Computed values

crystal  space group  system  observed  functional  electron-phonon coupling λ
NaBaSi  Cmcm, No. 63  -  -  linear response in r²SCAN  0.24
Ti₂CN  R3̄m, No. 166  -  -  linear response in PBEsol  0.44
Ba₃Nb₄O₁₂  Im3̄m, No. 229  -  -  linear response in r²SCAN  0.23
SrPd₄Al₈  I4/mmm, No. 139  -  -  linear response in r²SCAN  0.26
TiNb₅C₅  Cm, No. 8  -  -  linear response in PBEsol  0.32
Ca2Zn2Si3  Cmcm  -  -  linear response in r²SCAN  0.43
rock-salt PaAs  -  -  -  linear response in PBEsol  0.07
Sc₄ZnAl₃  Im3̄m, No. 229  spin-orbit: if heavy  -  linear response in r²SCAN  0.17
aluminum diboride  P6/mmm, No. 191  -  -  linear response in r²SCAN  0.48
V₂InC  P6₃/mmc, No. 194  -  -  linear response in r²SCAN  0.34
Ho₄S₃  R3̄m, No. 166  -  -  linear response in r²SCAN  0.31
NiGa₅  I4/mcm, No. 140  -  -  linear response in r²SCAN  0.33
Sc₂Ni₂In  P4/mbm, No. 127  -  -  linear response in PBEsol  0.29
SrGa₅  P6/mmm, No. 191  -  -  linear response in r²SCAN  1.33
Hf₅Ga₂C₃  R3̄m, No. 166  -  -  linear response in r²SCAN  0.30
CaNi4P2  P42/mnm  -  -  linear response in r²SCAN  0.30
A15 Mo₃Ge  -  -  electron–phonon coupling constant 0.46 (A15, by McMillan's formula, disordered sample, residual resistivity about 45 uohm cm, mu*=0.1)  linear response in PBEsol  0.46
NbRh₇  Fm3̄m, No. 225  -  -  linear response in PBEsol  0.41
Ho₃N₂Se  P6₃/mmc, No. 194  -  -  linear response in PBEsol  0.23
Ta₂Te  P4/nmm, No. 129  -  -  linear response in PBEsol  0.90
YB₂C₂  P4/mbm, No. 127  -  electron–phonon coupling constant 0.4 (polycrystal, by McMillan's formula, McMillan formula with Tc = 1.0 K)  linear response in PBEsol  0.42
indium  Fm3̄m, No. 225  spin-orbit: if heavy  In (phase not stated): electron–phonon coupling constant 0.805 (crystalline)  linear response in r²SCAN  1.43
Pd5ZnS  P4/mmm  -  -  linear response in r²SCAN  0.31
Sc₂RhAl  Fm3̄m, No. 225  spin-orbit: if heavy  -  linear response in r²SCAN  0.36